{"compound": "Ga₄In₂AsSb₅", "space_group": "Pm, No. 6", "system": "neutral gallium vacancy (site 3 of 4), 24-atom cell, from the pure elements", "method": "DFT-r2SCAN", "E_form [eV]": 1.96}
{"compound": "ordered Al₀.₂₅Ga₀.₇₅Te₀.₅Se₀.₅", "space_group": "Cm, No. 8", "method": "PBE+D4", "remark": "doubtful: it includes the strain energy of another functional's geometry", "ΔEf [eV/atom]": -0.41}
{"compound": "ordered InTe₀.₅Se₀.₂₅S₀.₂₅", "space_group": "Pm, No. 6", "method": "r2SCAN+SOC", "hole eff. mass (directional harmonic avg.) [mₑ]": 0.196}
{"compound": "trigonal NbLiO₃", "system": "(112̄0) surface plane, 10.4 Å film", "method": "HSE06@PBE", "computed E_gap [eV]": 5.04, "measured": "NbLiO3 (R3c): optical gap = 3.9 eV (single crystal, 298 K, approximate, absorption edge near 320 nm, undoped, unreduced)"}
{"compound": "IrLi", "space_group": "P6̄m2, No. 187", "method": "DFT (LDA)", "volume per atom [A^3/atom]": 12.7, "measured": "volume = 13.36 Å³/atom (diffraction)"}
{"compound": "HfTiS4", "space_group": "Pc", "method": "DFT-PBEsol", "hole eff. mass (directional harmonic avg.) [mₑ]": 0.352}
{"compound": "Sr₂Li₂CTe", "space_group": "Pmn2₁, No. 31", "system": "(100) surface plane, 8.2 Å film", "method": "PBE+D3(BJ)", "electron affinity (EA) [eV]": 1.19}
{"compound": "Si₆GeC₅", "space_group": "P31m, No. 157", "system": "neutral silicon vacancy (site 1 of 3), 36-atom cell, from the pure elements", "method": "r2SCAN+D3(BJ)", "remark": "doubtful: it includes the strain energy of another functional's geometry", "E_form [eV]": 3.23}
{"compound": "ordered PbS₀.₅Se₀.₂₅Te₀.₂₅", "space_group": "R3m, No. 160", "method": "PET-OMAD-S (machine-learned potential)", "Voigt–Reuss–Hill shear modulus [GPa]": 24.09, "aggregate Young's modulus Y (VRH) [GPa]": 62.03, "elastic modulus C11 [GPa]": 79.45, "elastic modulus C12 [GPa]": 25.76, "elastic modulus C13 [GPa]": 40.47, "elastic modulus C33 [GPa]": 65.13}
{"compound": "ordered Na₀.₅Li₀.₅Ta₀.₅Nb₀.₅O₃", "space_group": "R3, No. 146", "method": "DFT-PBEsol", "a-axis lattice constant [Å]": 5.341, "unit-cell parameter c [Å]": 13.77}
{"compound": "NbTaAlYO₈", "space_group": "P2, No. 3", "method": "DFT-PBEsol", "hole eff. mass (directional harmonic avg.) [mₑ]": 1.847}
{"compound": "InTlP₂S₇", "space_group": "C2, No. 5", "method": "DFT-PBEsol", "remark": "doubtful: it includes the strain energy of another functional's geometry", "ΔEf [eV/atom]": -0.36}
{"compound": "Mo₂WTa", "space_group": "Cmm2, No. 35", "system": "(010) surface plane, 4.6 Å film", "method": "SevenNet-0 (machine-learned potential)", "E_surf [J/m2]": 2.48}
{"compound": "AlGa2N3", "space_group": "Fmm2", "system": "sheet, 3 layers", "method": "r2SCAN+rVV10", "mean nearest-neighbour distance [Å]": 1.811, "z_max − z_min of the atomic positions [Å]": 5.914, "mean spacing of neighbouring layers [Å]": 2.940}
{"compound": "2H-TaS2", "space_group": "P63/mmc", "system": "sheet, 4 layers", "method": "r2SCAN+rVV10", "E_vac − EF [eV]": 6.12, "measured": "TaS2 (P63/mmc): work function = 5.6 eV"}
{"compound": "InSb₃Se₃Te₃", "space_group": "Pm, No. 6", "system": "ultrathin sheet, 2 layers", "method": "r2SCAN+rVV10", "computed lowest direct bandgap [eV]": 0.485}
{"compound": "hexagonal Li₃Sb", "space_group": "P6₃/mmc, No. 194", "system": "(0001) surface plane, 8.3 Å film", "method": "RPBE+D3", "computed E_gap [eV]": 1.00, "measured": "Li3Sb (hexagonal, P63/mmc): band gap = 1.0 eV (n-type photocathode)"}
{"compound": "ordered Ba₁.₅Sr₀.₅CaMoO₆", "space_group": "P4̄m2, No. 115", "method": "TASK", "computed E_gap [eV]": 2.86}
{"compound": "InCu₂ScO₄", "space_group": "C2/m, No. 12", "system": "(010) surface plane, 4.8 Å film", "method": "DFT (LDA)", "mean nearest-neighbour distance [Å]": 1.853, "geometric slab thickness excluding atomic radii [Å]": 3.090, "shortest nearest-neighbor distance [Å]": 1.769}
{"compound": "ordered MoS₁.₅Se₀.₅", "space_group": "C2/m, No. 12", "system": "ultrathin sheet, 1 layer", "method": "PBE+D3(BJ)", "hole eff. mass (directional harmonic avg.) [mₑ]": 0.613}
{"compound": "AlPtMo₆", "space_group": "Pm3̄, No. 200", "system": "neutral aluminum on the platinum site, 32-atom cell, from the pure elements", "method": "DFT-PBEsol", "E_form [eV]": 0.11}
{"compound": "InBi₂SbTe₆", "system": "neutral tellurium vacancy (site 6 of 6) in a sheet, 20-atom cell, from the pure elements", "method": "MACE-MPA-0 (machine-learned potential)", "E_form [eV]": 0.84}
{"compound": "Cu6ZnGe", "space_group": "P-6m2", "system": "neutral Zn-on-Cu antisite (site 2 of 2), 24-atom cell", "method": "DFT-PBEsol", "DOS near EF (about ±0.4 eV) [states/eV per atom]": 0.300}
{"compound": "FeCrB₈", "space_group": "P2/m, No. 10", "method": "MACE-MPA-0 (machine-learned potential)", "K0 [GPa]": 275}